r2SCAN predicts that MgZnGe4O10 in Amm2 has a G_VRH of 76.48 GPa, an isotropic Young's modulus in the Voigt–Reuss–Hill (VRH) scheme of 202.7 GPa, a Poisson's ratio ν_H in the Hill approximation of 0.325, a polycrystalline longitudinal elastic wave velocity v_l of 7.478 km s⁻¹ and a transverse sound velocity v_t of the polycrystalline aggregate of 3.806 km s⁻¹. PBE+D3(BJ) gives Cd2HgS2Se in P3m1 (+1.6% biaxial strain in the (0001) plane, other dimensions held) (remark: doubtful: the gap is so narrow that the bands may be crossed or inverted) a calculated minimum direct energy gap of 0.144 eV. MACE-MPA-0+D3(BJ) (machine-learned potential) gives BiScSTe2 in R3m (remark: without LO-TO splitting) a highest optical phonon frequency at Γ of 227 cm-1. optB88-vdW gives SnS2 in I-42d (remark: doubtful: it relaxed to a cell whose proportions differ from the given one's by over 8%; without LO-TO splitting) a highest optical phonon frequency at Γ of 321 cm-1. When SnS2 (P-3m1) is measured, the highest zone-centre phonon is 339 cm⁻¹ (single crystal, room-temperature far-infrared reflectivity).